Simulation summary

Task: estimate the DFT-PBEsol result for perovskite-phase KTaO3 (+1% biaxial strain in the (001) film plane, Amm2 symmetry, axes of the pseudocubic cell with a ≤ b) (remark: not checked against measurements).
Answer: lattice constant a 4.027 angstrom, unit-cell edge length b 4.027 angstrom, c lattice parameter 3.970 angstrom, cell volume divided by the number of formula units 64.37 Å^3 and mean interoctahedral B–X–B bond angle 176.0 °

Task: estimate the DFT (LDA) result for wurtzite ZnO with Li on 8.33% of the cation sites and B on 8.33% of the cation sites (stress-free, one quasi-random Zn40Li4B4O48 cell) (remark: not checked against measurements).
Answer: a 3.152 angstrom and c-axis lattice constant 5.047 angstrom

Q: What does DFT-PBEsol give for rocksalt-structured GaN with substitutional In at a cation fraction of 25% (stress-free, Ga36In12N48 SQS supercell, one configuration) (remark: not checked against measurements)?
A: The a is 4.409 angstrom.

Task: estimate the DFT-PBEsol result for CaO in the B1 (NaCl) phase (stress-free, space group Fm-3m, pseudocubic axes a ≤ b ≤ c).
Answer: lattice constant a 4.764 angstrom, unit-cell edge length b 4.764 angstrom, c lattice parameter 4.764 angstrom and cell volume divided by the number of formula units 27.03 Å^3

Task: estimate the r2SCAN+rVV10 result for Er-doped anatase TiO2 with 2 Er substituting for Ti and 1 oxygen vacancy per 16 formula units (lowest-energy config. found, stress σ = 0, s.g. P1, ideal anatase axes a ≤ b) (remark: not checked against measurements; the anatase cell is probably only metastable).
Answer: lattice constant a 3.803 angstrom, unit-cell edge length b 3.803 angstrom, c lattice parameter 9.883 angstrom, cell volume divided by the number of formula units 35.73 Å^3 and max. cell-angle deviation from 90° 0.1 °

Q: What does DFT-PBEsol give for wurtzite AlN with B on 16.7% of the cation sites, with the dopants filling adjacent basal planes in turn (stress-free, Al40B8N48 cell) (remark: not checked against measurements)?
A: The a is 3.085 angstrom and the c-axis lattice constant is 4.829 angstrom.

Q: What does DFT-PBEsol give for sphalerite-structure ZnO:Mg (50 at.% of cations) (stress-free, Zn24Mg24O48 SQS supercell, one configuration) (remark: not checked against measurements)?
A: The a is 4.557 angstrom.

Task: estimate the DFT-r2SCAN result for Rh6SrAs4 (P-6m2).
Answer: lattice constant a 7.241 angstrom and c lattice constant 3.837 angstrom
Experimentally, Rh6SrAs4 (P-6m2) has a = 7.214, c = 3.823 Å (diffraction).